Simulation summary

- CsFe4S4I (Cmmm): DFT (r2SCAN) calculated smallest direct band-gap energy Eg,dir 0.69 eV
- CeB12 (Fm-3m): the Hubbard-I limit (on PBEsol, with multiplets scaled to measurement) f-ion valence in the Hubbard-I approximation 3, energy to transfer an electron from the valence band to the f shell (Hubbard-I) 5.4 eV
- NaSr2Cd2Bi4 (C2/m): DFT (LDA) E_form -0.51 eV per atom
- TlAgCdTe2 (I-4m2): r2SCAN+rVV10 ρ 7.66 g/cm3, formation energy with respect to competing phases 38 meV atom⁻¹, atomisation energy per atom 2.69 eV per atom
- La4NiPtSb4 (P21/m), spin-restricted: DFT (r2SCAN) atomic volume 28.7 A^3/atom
- Bi2Cu7S7 (P3m1): DFT (r2SCAN) ρ 6.07 g/cm3, formation energy with respect to competing phases 51 meV atom⁻¹, atomisation energy per atom 3.54 eV per atom, density of states at the Fermi level 0.27 per eV per atom
- C2SCl4 (C2): r2SCAN+rVV10 atomic volume 21.6 A^3/atom
- Mn2SeS (R-3m): DFT (PBE) total magnetic moment per atom 0.00 Bohr magnetons per atom
- Lu3SnC (Pm-3m): DFT (r2SCAN) total magnetic moment per atom 0.00 Bohr magnetons per atom
- ZnSeS (P213): HSEsol atomic volume 18.6 A^3/atom
- LiTaN2 (Pnma): hybrid DFT (HSE06) calculated smallest direct band-gap energy Eg,dir 1.50 eV
- SiPS (Cmm2): r2SCAN+rVV10 ρ 2.34 g/cm3, formation energy with respect to competing phases 99 meV atom⁻¹, atomisation energy per atom 4.18 eV per atom
- Lu7P3S6 (P-31m), spin-restricted: DFT (r2SCAN) E_form -2.11 eV per atom
- Cs2MnO4 (Pnma): r2SCAN+U atomic volume 21.1 A^3/atom [experiment: volume 20.99 Å³/atom (diffraction)]
- LiLuTe2 (R-3m): r2SCAN+rVV10 E_form -1.45 eV per atom
- TaRh2Zn (Fm-3m): DFT (r2SCAN) εd of occupied Rh states -3.60 eV